r2SCAN gives Ag8Sn3 [P21/m] a B0 of 86 GPa.
r2SCAN gives TaFe [R-3m] a shear modulus μ of 99 GPa and a Young modulus of 253 GPa. As measured, Ta0.5Fe0.5 (alloy, R-3m) has a Young's modulus of 271 GPa (nanoindentation).
r2SCAN gives the (10-1) surface plane of Ag2GaInO4 [C2/m] a γ_surf of 0.81 J/m².
r2SCAN gives Al2Mn [P4/mmm] a shear modulus μ of 74 GPa and a Young modulus of 174 GPa.
r2SCAN predicts that pyrite-type CdS2 has a net magnetization of 0.00 μ_B/atom.
r2SCAN predicts that LaZn3Ga [I4mm] has a volume per atom of 19.4 Å3/atom.
HSE06 predicts that CdGeO3 ilmenite [R-3] has a calculated Eg of 3.33 eV.
r2SCAN predicts that CeN6Nb2Sr2 [I4/mmm] has a surface energy of the most stable facet and termination of 0.72 J/m².
HSE06 gives Gd2O4Sr [Pnma] a formation energy of -3.31 eV/atom.
RPBE gives the (210) surface of FeB2 [Pnma] (remark: on (210), next to B and Fe) a RPBE activation energy for N2 dissociation from the gas phase of 1.46 eV and a dissociative chemisorption energy of N2 with fragments on neighbouring sites at the RPBE level of -0.46 eV.
r2SCAN+rVV10 predicts that the (001) surface plane of Ag2CuS4Sn [I-42m] has a γ_surf of 0.64 J/m².
r2SCAN gives Sr2RhO3 [Immm] a net magnetization of 0.00 μ_B/atom.
HSE06 gives RaZrO3 [Pm-3m] a calculated direct gap Eg^dir of 4.86 eV, a calculated band-gap energy (incl. SOC) of 4.69 eV, a mass per unit volume of 8.01 g/cm^3 and an energy relative to the most stable decomposition products of -49 meV atom⁻¹.
r2SCAN gives a neutral vacant Ca site in CaCuIr [Imma] (Ca-rich) a formation enthalpy of 1.92 eV.
LDA gives Cu2Ti [Cmcm] (compare: mixture) a volume V calculated within the local density approximation (LDA) of 12.39 Å3/atom, a LDA formation energy of -0.128 eV/atom and a maximum atomic moment m_max within the LDA of 0.00 μ_B.
HSE06 predicts that Cu2MgSe3SiTe [Pmn21] has a net magnetization of 0.00 μ_B/atom.
r2SCAN gives the (210) surface plane of A15 PdTi3 a γ_surf of 2.08 J/m².
r2SCAN gives DyNi4P3 [P4/mmm] a formation energy of -0.87 eV/atom.
r2SCAN+rVV10 predicts that SnTe4Tl2Zn [I-42m] has a shear modulus μ of 16 GPa and a Young modulus of 41 GPa.
r2SCAN+U predicts that Fe4O24P7 [P-1] has a shear modulus μ of 42 GPa and a Young modulus of 109 GPa.
r2SCAN predicts that the (10-12) surface plane of GeN2Ti3 [P63/mmc] (slab: large) has an oxygen adsorption energy calculated with the r²SCAN functional of -3.307 eV.
HSE06+D3 predicts that MoSeTe [P-3m1] has a formation energy of -0.52 eV/atom.
r2SCAN+rVV10 predicts that BiGd3O3 [C2/m] has a B0 of 100 GPa.
band alignment (HSE06, as a correction to r2SCAN+rVV10) gives the (0001) surface plane of Cr2O8PbTl2 [R-3m] (remark: the crystal distorts in a learned potential) a minimum band offset relative to GaAs (HSE06) of 0.50 eV, a HSE06 valence band offset (hole barrier) from GaAs at the most stable surface of 0.99 eV and a HSE06 conduction band offset relative to GaAs for the most stable surface of 0.50 eV.
r2SCAN gives the (11-21) surface plane of AlMgY [P-62m] (remark: on the MgAl side of (11−21), next to Al, Mg and Y) an energy of dissociatively adsorbed H2 with adjacent fragments, using the r²SCAN functional of -1.48 eV.
HSE06 predicts that As2CoO6 [P-31m] has a formation energy of -1.34 eV/atom.
r2SCAN+U+rVV10 gives NiO6Pt3 [Cmmm] a mass per unit volume of 11.11 g/cm^3 and an energy relative to the most stable decomposition products of -19 meV atom⁻¹.
r2SCAN gives the (102) surface plane of CdIn4Ni [I4/mcm] (no spin) a workfunction of 4.15 eV.
DD-r2SCANH with spin-orbit coupling predicts that Cu2GeS2Te [Imm2] has a DD-r²SCANH Eg(min. direct) − Eg(fundamental) of 0.20 eV.
r2SCAN predicts that Co7Pd24Rh [Pm-3m] has a formation energy of 0.01 eV/atom.
G₀W₀@r2SCAN gives CKO3Tl [C2/c] a bandgap calculated with G0W0 of 5.70 eV.
r2SCAN predicts that GaLa2Zn7 [P4mm] has a formation energy of -0.43 eV/atom.